hexagonal ordered In0.5Ga0.5Te in P6_3mc, freestanding sheet, 2L by PBE+D3(BJ) -> cleavage energy 0.31 J m⁻²
monoclinic ordered Hf0.125Ti0.875Si in Pm, neutral hydrogen interstitial (H_i), 32 atoms per supercell by PBE -> DOS near EF (about ±0.4 eV) 0.402 states/eV per atom
tetragonal Hf2Ag(001) surface in I4/mmm, slab thickness = 11.8 Å by PBEsol -> calculated bandgap energy 0.00 eV
trigonal MgCd2Zn3O6 in P31m by PBE -> bulk elastic modulus 111 GPa
TiMoTe3Se, freestanding sheet by MACE-MPA-0 (machine-learned potential) (remark: doubtful: it relaxed to a cell whose proportions differ from the given one's by over 8%) -> ΔEf -0.53 eV per atom
B1 LiH(110) surface, slab thickness = 9.9 Å by PBE+D3 -> ionization potential (IP) 4.23 eV
LiSbSe2, sulfur on the selenium site (S_Se) (6-fold site) in a sheet, 1/16 substitution by PET-MAD-S 1.6 (machine-learned potential) -> substitutional energy -0.17 eV
monoclinic ZrO2(100) surface in P2_1/c, slab thickness = 5.1 Å by PBEsol -> calculated bandgap energy 3.36 eV; vs measured: bulk ZrO2 (P21/c): band gap 5.5 eV
Hf2Pd in I4/mmm, (100) surface, 9.8 Å film by PBE (remark: doubtful: it includes the strain energy of another functional's geometry) -> surface energy σ 2.02 J m⁻²
monoclinic ordered NiGe0.5Si0.5(100) surface in P2_1, slab thickness = 9.2 Å by PBEsol -> surface energy σ 0.78 J m⁻²
Zr2Si3Ge5 in I-4m2 by PBEsol -> cell volume per atom 23.9 Å³/atom
orthorhombic FeCoNi2 in Pmmm by PBEsol -> cell volume per atom 10.1 Å³/atom
orthorhombic TiNbB2 in Amm2, zirconium on the titanium site (Zr_Ti), 1/7 substitution by r2SCAN+D3(BJ) -> substitutional energy 0.74 eV
cubic BaSnO3 in Pm-3m by HSE06 -> calculated bandgap energy 2.39 eV; vs measured: band gap 3.1 eV (perovskite)
orthorhombic CsSrBr3(100) surface in Pnma, slab thickness = 8.4 Å by LDA -> ionization potential (IP) 6.75 eV
CaLiAs in P-62m, (10-10) surface, 6.2 Å film by HSE06@PBE -> calculated minimum direct energy gap 1.061 eV
monoclinic Rb2N2O3SeS2 in Pm by AM05 -> ΔEf -0.58 eV per atom
rhombohedral GeSb2Se2Te2 in R3m, freestanding sheet, layer number N = 1 by r2SCAN+rVV10 (remark: doubtful) -> conduction band minimum below the vacuum level 4.84 eV
diamond cubic Si, neutral vacancy (V_Si), supercell size: 32 atoms, reference: pure elements by vdW-DF-C09 (remark: doubtful: it includes the strain energy of another functional's geometry) -> energy of formation 3.43 eV; vs measured: Si (Fd-3m): vacancy formation energy 3.6 eV (error 0.2 eV)
monoclinic CrF2 in P2_1/c, oxygen on the fluorine site (O_F), doped with 4.17% oxygen and biaxially strained by -1.2% in the (100) plane by PBEsol -> calculated widest DOS gap near the Fermi level EF 0.267 eV, calculated occupied-unoccupied gap 0.267 eV
MnCuIn4 in I422 by PBEsol (remark: not the ground state) -> magnetization M 0.39 μ_B/atom
Al2CS in R3m, (11-20) surface, 3.5 Å film by PBE0@PBE -> conduction band minimum below the vacuum level 2.43 eV
CuBiO3 in R-3c by PBE -> DOS near EF (about ±0.4 eV) 0.628 states/eV per atom
orthorhombic VNbO4 in Imm2 by PBE -> highest spin moment of any atom 1.604 Bohr magnetons
pyrochlore Y2Mn2O7, neutral manganese vacancy (V_Mn), 44 atoms per supercell by r2SCAN+rVV10 -> total magnetic moment per cell 17 Bohr magnetons, highest spin moment of any atom 2.541 Bohr magnetons
pyrite-type RuO2(110) surface, slab thickness = 3.4 Å by r²SCAN -> DOS near EF (about ±0.2 eV) 0.801 states/eV per atom
PtAu in P4/mmm, (110) surface, 10.1 Å film by PBEsol (remark: doubtful: it includes the strain energy of another functional's geometry) -> surface energy σ 1.75 J m⁻²
trigonal ordered Sn0.25Ge0.75 in P3m1, phosphorus on the germanium site (P_Ge) (site 3 of 9), 1/27 substitution by r²SCAN (remark: doubtful) -> substitutional energy 0.64 eV
rhombohedral Zn3Al2S6 in R3 by AM05 -> ΔEf -0.84 eV per atom
monoclinic In6P4SbAs in Cm by GFN1-xTB (tight binding) -> GH 18.91 GPa, E_Hill 51.47 GPa, highest zone-center phonon frequency of the computed cell 339.0 cm-1, Poisson's ratio νH in the Hill approximation 0.361, HV (empirical estimate) 2.856 GPa, longitudinal acoustic velocity (polycrystalline average) 4.159 km s⁻¹
monoclinic In2Al2SiO8 in C2/m by SevenNet-0 (machine-learned potential) -> bulk elastic modulus 146 GPa
MgBe2As2 in P-3m1, (11-20) surface, 3.8 Å film by LAK -> calculated minimum direct energy gap 2.233 eV